{"compound": "In5AlP4As2", "space_group": "Cm", "system": "on the lattice of Ga5AlP4As2", "method": "HSE06@PBE", "theoretical smallest direct gap [eV]": 2.211}
{"compound": "Al₄As₃P", "space_group": "I4̄2m", "method": "HSE06@PBE", "theoretical smallest direct gap [eV]": 2.150}
{"compound": "Al₂AsP", "space_group": "P4̄m2", "system": "-1.5% uniaxial strain along [110], other dimensions held", "method": "PBE+D3(BJ)", "theoretical smallest direct gap [eV]": 1.440}
{"compound": "PbHgSSe", "space_group": "R3m", "system": "at 2 GPa", "method": "HSE06@PBE", "theoretical smallest direct gap [eV]": 1.241}
{"compound": "cubic perovskite O₃PbTi", "method": "rev-vdW-DF2", "theoretical smallest direct gap [eV]": 1.631}
{"compound": "CaCl2", "space_group": "Fm-3m", "method": "GW (G₀W₀@PBE)", "theoretical smallest direct gap [eV]": 7.845, "lab value": "CaCl2 (Pnnm): band gap 10.5 eV (single crystal, XPS and quantum yield)"}
{"compound": "titanium oxide TiO₂", "space_group": "P4₂/mnm", "system": "on the lattice of HfO2", "method": "DFT (r2SCAN)", "theoretical smallest direct gap [eV]": 1.870, "lab value": "unstrained TiO2 (anatase, I41/amd): smallest direct gap 3.5 eV"}
{"compound": "tungsten molybdenum oxide W₃MoO₁₂", "space_group": "Pmm2", "system": "-1.5% biaxial strain in the (001) plane", "method": "DFT (PBEsol)", "theoretical smallest direct gap [eV]": 0.323}
{"compound": "cesium rubidium chloride Cs₅RbCl₆", "space_group": "P2/m", "method": "hybrid DFT (HSE06)", "theoretical smallest direct gap [eV]": 6.304}
{"compound": "β-N₄Si₃", "space_group": "P6₃/m", "system": "at 7.5 GPa", "method": "HSE06@PBE", "theoretical smallest direct gap [eV]": 6.141, "lab value": "N4Si3 (cubic spinel, Fd-3m) at ambient pressure: band gap 4.8 eV (powder, soft X-ray absorption and emission spectroscopy)"}
{"compound": "AsIZn₂", "space_group": "R3m", "system": "+2% biaxial strain in the (0001) plane", "method": "WC", "theoretical smallest direct gap [eV]": 0.222}
{"compound": "BiGeSbTe₄", "system": "2D sheet", "method": "DFT (PBE)", "theoretical smallest direct gap [eV]": 0.642}
{"compound": "AlN", "space_group": "Fm-3m", "system": "+0.8% biaxial strain in the (111) plane", "method": "hybrid DFT (HSE06)", "theoretical smallest direct gap [eV]": 7.047, "lab value": "AlN (F-43m): smallest direct gap 5.93 eV (film, spectroscopic ellipsometry)"}
{"compound": "yttrium scandium oxide YScO₃", "space_group": "P3m1", "method": "DFT (PBEsol)", "theoretical smallest direct gap [eV]": 4.026}
{"compound": "cesium rubidium fluoride Cs₂RbF₃", "space_group": "I4/mmm", "method": "PBE0@PBE", "theoretical smallest direct gap [eV]": 8.162}
{"compound": "rutile-type ZrO2", "space_group": "P42/mnm", "method": "hybrid DFT (HSE06)", "theoretical smallest direct gap [eV]": 5.187, "lab value": "ZrO2 (monoclinic, P21/c): smallest direct gap 5.3 eV (electron energy loss spectroscopy)"}
{"compound": "aluminum antimonide AlSb", "space_group": "F4̄3m", "system": "-3% biaxial strain in the (001) plane", "method": "B3PW91", "theoretical smallest direct gap [eV]": 3.042, "lab value": "unstrained AlSb (F-43m): smallest direct gap 2.15 eV"}
{"compound": "GaLiSTe", "space_group": "R3m", "method": "DFT (PBEsol)", "theoretical smallest direct gap [eV]": 1.470}
{"compound": "Sn2OF5", "space_group": "C2/m", "method": "DFT (LDA)", "theoretical smallest direct gap [eV]": 2.227}
{"compound": "GeMg₂O₆Si", "space_group": "Cc", "system": "+3.6% uniaxial strain along [010]", "method": "HSE06@PBE", "theoretical smallest direct gap [eV]": 5.562}
{"compound": "zincblende CdTe", "space_group": "F4̄3m", "system": "-3% uniaxial strain along [111]", "method": "DFT (PBE)", "theoretical smallest direct gap [eV]": 0.527, "lab value": "unstrained CdTe (F-43m): band gap 1.5 eV (bulk)"}
{"compound": "indium aluminum oxide InAlO₃", "space_group": "R3c", "system": "+1% biaxial strain in the (11-20) plane, other dimensions held", "method": "HSE06@PBE", "theoretical smallest direct gap [eV]": 3.936}
{"compound": "gallium yttrium nitride Ga₅YN₆", "space_group": "Cm", "method": "HSE06@PBE", "theoretical smallest direct gap [eV]": 3.003}
{"compound": "scandium copper gallium oxide ScCu₂GaO₄", "space_group": "P3̄m1", "system": "+1.5% biaxial strain in the (0001) plane", "method": "PBEsol+U", "theoretical smallest direct gap [eV]": 1.657}
{"compound": "MgZn2O3", "space_group": "Cm", "method": "DFT (PBEsol)", "theoretical smallest direct gap [eV]": 1.494, "lab value": "MgZn2O3 (alloy, P63mc): band gap 3.99 eV (film, optical transmission)"}
{"compound": "indium vanadium oxide InVO₄", "space_group": "Cmmm", "system": "on the lattice of FeVO4", "method": "TPSS", "theoretical smallest direct gap [eV]": 1.009}
{"compound": "Al2PSb", "space_group": "P3m1", "system": "-2% uniaxial strain along [11-20]", "method": "PBE+D3(BJ)", "theoretical smallest direct gap [eV]": 0.198}
{"compound": "indium gallium aluminum nitride In₂Ga₂AlN₅", "space_group": "Imm2", "system": "+2% biaxial strain in the (001) plane", "method": "DFT (r2SCAN)", "theoretical smallest direct gap [eV]": 1.285}
{"compound": "scandium tantalum oxide ScTaO₄", "space_group": "Cmmm", "method": "r2SCAN0", "theoretical smallest direct gap [eV]": 5.233}
{"compound": "Cd₃SSe₂", "space_group": "P3m1", "method": "DFT (PBE)", "theoretical smallest direct gap [eV]": 0.554}
{"compound": "GeSnO4", "space_group": "P-4m2", "method": "revPBE", "theoretical smallest direct gap [eV]": 0.669}
{"compound": "tin magnesium oxide SnMgO₂", "space_group": "P2₁/m", "method": "DFT (PBEsol)", "theoretical smallest direct gap [eV]": 2.338}